Zn2Hg2Se3Te (Pm), external pressure of 2 GPa by Stillinger-Weber (force field) → average volume per atom 26 Å³ per atom
LiMnVF6 (P42nm), -2.25% biaxial strain in the (110) plane by PET-OMat-S (machine-learned potential) → average volume per atom 12 Å³ per atom [experiment: unstrained LiMnVF6 (P42nm): volume = 11.72 Å³/atom (293 K, diffraction)]
PtGe (I-4m2) by DFT-PBE → average volume per atom 18 Å³ per atom [experiment: PtGe (Pnma): volume = 16.14 Å³/atom (diffraction)]
Pb3Si3P8 (Pm) by DFT-PBE → average volume per atom 25 Å³ per atom
TaNb3P4 (C2) by MACE-MPA-0 (machine-learned potential) → average volume per atom 16 Å³ per atom
InGa2BP4 (P3m1) by MACE-MPA-0 (machine-learned potential) → average volume per atom 20 Å³ per atom
LiZnPS4 (I-4), external pressure of 1 GPa by DFT-PBEsol → average volume per atom 20 Å³ per atom [experiment: LiZnPS4 (I-4) at ambient pressure: volume = 20.96 Å³/atom (diffraction)]
Cu2SiP2Cl2 (Fmm2) by PBE+D3(BJ) → average volume per atom 21 Å³ per atom
Ge2SSe (R-3m) by PET-MAD-S 1.6 (machine-learned potential) → average volume per atom 21 Å³ per atom
TaWMo2Se8 (Pmm2), biaxially strained by +1.5% in the (010) plane by r2SCAN+D3(BJ) → average volume per atom 21 Å³ per atom
Hf2TaNbC4 (C2/m) by DFT-r2SCAN → average volume per atom 12 Å³ per atom
PdCrO2 (C2/m), uniaxial strain ε = -1.5% along [010] by MACE-MPA-0 (machine-learned potential) → average volume per atom 12 Å³ per atom
ThLa (Pm-3m) by r2SCAN+SOC → average volume per atom 34 Å³ per atom
thortveitite-type Cu2P2O7 by CHGNet 0.3.0 (machine-learned potential) → average volume per atom 12 Å³ per atom [experiment: volume = 10.91 Å³/atom (diffraction)]
FeB2N3 (R32), ferromagnetic (10-10) planes stacked antiferromagnetically by DFT-PBEsol → average volume per atom 9 Å³ per atom
YbSnWO6 (P4mm) by DFT-r2SCAN → average volume per atom 13 Å³ per atom
NbTi3Si8 (Pmm2) by PET-OMat-S (machine-learned potential) → average volume per atom 15 Å³ per atom
cubic PdSe2, biaxially strained by -1.5% in the (110) plane by DFT-r2SCAN → average volume per atom 20 Å³ per atom [experiment: unstrained PdSe2 (Pbca): volume = 21.20 Å³/atom (diffraction)]
CuZnO2 (R-3m) by DFT-PBEsol → average volume per atom 10 Å³ per atom
InGa2As3 (C2221) by GFN1-xTB (tight binding) → average volume per atom 24 Å³ per atom
GeSi2P4 (P21/m) by DFT-PBEsol → average volume per atom 22 Å³ per atom
cubic perovskite CsPbBr3, biaxially strained by +3% in the (111) plane by DFT-PBEsol → average volume per atom 41 Å³ per atom [experiment: unstrained CsPbBr3 (Pm-3m): volume = 40.45 Å³/atom (diffraction)]
In5AlSb6 (Cm), uniaxial strain ε = +1.5% along [010] by r2SCAN+SOC → average volume per atom 34 Å³ per atom
Si6Ge5Sn (P3m1) by DFT-r2SCAN → average volume per atom 22 Å³ per atom
MgSnO2 (P4mm) by SevenNet-0+D3(BJ) (machine-learned potential) → average volume per atom 16 Å³ per atom
In3Al2As5 (Cm), -0.75% biaxial strain in the (001) plane by DFT-r2SCAN → average volume per atom 26 Å³ per atom
Ca2Cr2O5 (Pbam) by DFT-PBEsol (remark: not the ground state) → average volume per atom 11 Å³ per atom
ZrTiS4 (P21212) by PET-OMat-S (machine-learned potential) → average volume per atom 21 Å³ per atom
Au3Ag2Cu7 (P-4m2) by DFT-PBEsol → average volume per atom 14 Å³ per atom
zinc-blende GaSb (F-43m) by DFT (LDA) → average volume per atom 28 Å³ per atom
Zn5S2Se2Te (R3m), biaxially strained by +1.6% in the (0001) plane by PET-OMat-S (machine-learned potential) → average volume per atom 24 Å³ per atom
PbZnS2 (P3m1) by PBEsol+U → average volume per atom 25 Å³ per atom